Ba<sub>2</sub>GdInSe<sub>5</sub> (Cmc2<sub>1</sub>)
functional: rVV10
formation energy: -1.7 eV/atom

B1 TiC
functional: GGA-PBE
elastic constant C33: 512 GPa
elastic constant C44: 170 GPa
elastic constant C66: 170 GPa
lab value: C44 175 GPa

sillenite Bi<sub>12</sub>TiO<sub>20</sub>
functional: HSE06 hybrid DFT
volume: 16 Å³/atom
lab value: volume 16.09 Å³/atom (293 K, diffraction)

kesterite Cu2ZnGeS4 (I-4)
functional: r2SCAN0
lattice constant a: 5.329 Å
lattice constant c: 10.484 Å
lab value: a = 5.342, c = 10.51 Å (X-ray diffraction)